{"compound": "tetragonal Ru₂Mg₃La₃", "space_group": "P4/mmm", "system": "(001)-oriented surface", "method": "r2SCAN", "remark": "on the La side of (001), O next to La, H to La and Ru", "r2SCAN H₂O* dissociation barrier [eV]": 0.34, "TS energy for H₂O bond scission calculated with the r2SCAN meta-GGA [eV]": -0.399, "dissociative chemisorption energy of H₂O with fragments on neighbouring sites at the r²SCAN level [eV]": -2.38}
{"compound": "rhombohedral Sc₂SiS", "space_group": "R-3m", "system": "(10-14)-oriented surface", "method": "r2SCAN", "remark": "on (10−14), N next to Sc, H to Sc and Si", "E_a(NH₃(g) dissociative adsorption, r2SCAN) [eV]": 0.07, "r2SCAN NH₃* dissociation barrier [eV]": 1.04, "TS energy for NH₃ bond scission calculated with the r2SCAN meta-GGA [eV]": 0.074, "dissociative chemisorption energy of NH₃ with fragments on neighbouring sites at the r²SCAN level [eV]": -0.35}
{"compound": "orthorhombic Ni₃Ta₂Se₈", "space_group": "Pbam", "method": "r²SCAN+rVV10", "cell volume per atom [Å³/atom]": 20.7}
{"compound": "TaSe3", "space_group": "P21/m", "system": "(10-2) surface", "method": "rev-vdW-DF2", "work function [eV]": 5.35}
{"compound": "rhombohedral RhSmSr₃O₆", "space_group": "R-3c", "method": "r2SCAN", "density [g/cc]": 6.38, "decomposition energy (negative if stable) [meV per atom]": -42}
{"compound": "monoclinic GaLiGe₂Se₆", "space_group": "Cc", "method": "r2SCAN", "static relative permittivity ε_r screening a point charge": 9.0}
{"compound": "alpha-silicon nitride", "method": "SCAN", "computed energy band gap [eV]": 5.33, "measured": "optical gap = 5.6 eV (powder, diffuse reflectance edge)"}
{"compound": "hexagonal GaAg₂", "space_group": "P-62m", "method": "r2SCAN", "bulk modulus K [GPa]": 97}
{"compound": "triclinic Ga₆Co₃Fe₃Zr", "space_group": "P-1", "method": "r2SCAN", "remark": "the magnetic order is undecided", "largest local moment [μB]": 2.64, "spontaneous magnetization [T]": 0.00, "absolute value of the spin polarization at E_F [%]": 0.00, "min(E_non-FM) − E_FM [meV per magnetic atom]": -1}
{"compound": "Si2Se", "space_group": "Pmmn", "method": "r²SCAN+D4", "cell volume per atom [Å³/atom]": 22.2}
{"compound": "orthorhombic InBiSe₃", "space_group": "Cmc2₁", "method": "rev-vdW-DF2", "cell volume per atom [Å³/atom]": 28.1}
{"compound": "hexagonal Hf₃InN₂", "space_group": "P6₃/mmc", "method": "r2SCAN", "crystal elongation from the Wulff construction": 1.13, "equilibrium morphology flatness": 1, "surface area fraction of the dominant form on the equilibrium crystal shape [%]": 51, "⟨γ⟩_Wulff [J/m²]": 1.72, "5 nm particle formation energy [eV atom⁻¹]": -1.165, "sphericity Ψ of the equilibrium particle shape": 0.94}